Simulation summary

Within EAM (force field), PtAgPb (Imma) (remark: doubtful: it relaxed to a cell whose proportions differ from the given one's by over 8%) is found to have a bulk modulus B$_0$ of 82 GPa. Within MACE-MPA-0 (machine-learned potential), MgCo$_6$Si$_6$ (P6/mmm) is found to have a bulk modulus B$_0$ of 179 GPa. When NbC (Fm-3m) is measured, the bulk modulus is 300 GPa (room-temperature experiment of Brown et al. 1966). columbium carbide (NbC) (F$\bar{4}$3m) was studied in LDA, where its bulk modulus B$_0$ equals 230 GPa. Sr$_2$ZrCAs$_4$ (C2/m) was studied in PET-MAD-S 1.6 (machine-learned potential), where its bulk modulus B$_0$ equals 57 GPa. TaNbCN (P3m1) was studied in PBEsol, where its bulk modulus B$_0$ equals 229 GPa. When PbS (Fm-3m) is measured, the bulk modulus is 62.8 GPa (rocksalt (B1)). galena (PbS) (Fm-3m) was studied in PBE, where its bulk modulus B$_0$ equals 53 GPa. Within MACE-MPA-0 (machine-learned potential), Sn$_5$Ge$_7$ (C2) is found to have a bulk modulus B$_0$ of 39 GPa. Within PET-OMAD-S (machine-learned potential), ZnSiPAs (P3m1) is found to have a bulk modulus B$_0$ of 70 GPa. ordered In$_{0.75}$Ga$_{0.25}$Sb (P$\bar{4}$3m) was studied in LDA, where its bulk modulus B$_0$ equals 48 GPa. Lu$_2$AsBi (R$\bar{3}$m) was studied in MACE-MPA-0 (machine-learned potential), where its bulk modulus B$_0$ equals 65 GPa. Within PET-OMAD-S (machine-learned potential), Hf$_2$VCN$_2$ (P3m1) is found to have a bulk modulus B$_0$ of 249 GPa. Within PET-OMat-S (machine-learned potential), IrCo3GeSi3 (R3) is found to have a bulk modulus B$_0$ of 201 GPa.